montebrasite (LiAl(PO4)(OH))
functional: LDA
electronic dielectric constant: 2.81

spinel-type K2Cd(CN)4
functional: PBE
polycrystalline shear modulus G: 3.45 GPa
Young's modulus of a randomly oriented polycrystal: 9.60 GPa
aggregate Poisson's ratio: 0.391
elastic constant C11: 20.3 GPa
elastic constant C12: 11.9 GPa
elastic constant C13: 11.9 GPa

Ba3GeS5 (Pnma)
functional: vdW-DF2
formation energy per atom: -1.8 eV atom⁻¹

YB4 (P4/mbm)
functional: PBE+D3
cell volume per atom: 10 Å3/atom
experiment: volume = 10.16 Å³/atom (diffraction)